LAK run on CdCrSTe [P3m1, No. 156] finished: mean density of states in a window of roughly ±0.2 eV centred on EF = 0.378 states/eV per atom, average vF = 3.652 10⁵ m/s, spin polarisation near the Fermi level = 38.93 %, largest local magnetic moment (spin contribution) = 3.541 Bohr magnetons
PET-OMAD-S+D3(BJ) (machine-learned potential) run on Li2K4AsP [Amm2, No. 38], (001) biaxial strain, ε = +3% finished: cell volume per atom = 27.7 A^3/atom
r2SCAN meta-GGA run on tantalum niobium phosphide (TaNb2P3) [Immm, No. 71] finished: formation energy from the elements = -0.65 eV per atom
HSE03 run on zirconium vanadium oxide (Zr3VO8) [Pm-3m, No. 221] finished: net magnetic moment μ = 0.08 μB per atom
WC run on Al6GaPAs6 [Imm2, No. 44] finished: hole effective mass (harmonic mean over directions) = 0.245 m_e
DFT (PBE) run on intermetallic HfNb5 [P2/m, No. 10] finished: mean Hf-site bond distance (CN = 14) = 3.109 Å
DFT (PBEsol) run on hafnium(IV) silicate [P2, No. 3] finished: cell volume per atom = 16.5 A^3/atom; vs experiment: HfSiO4 (I41/amd): volume 10.73 Å³/atom (diffraction)
r2SCAN+rVV10 run on intermetallic LuLaFe4 [F-43m, No. 216] finished: net magnetic moment μ = 1.34 μB per atom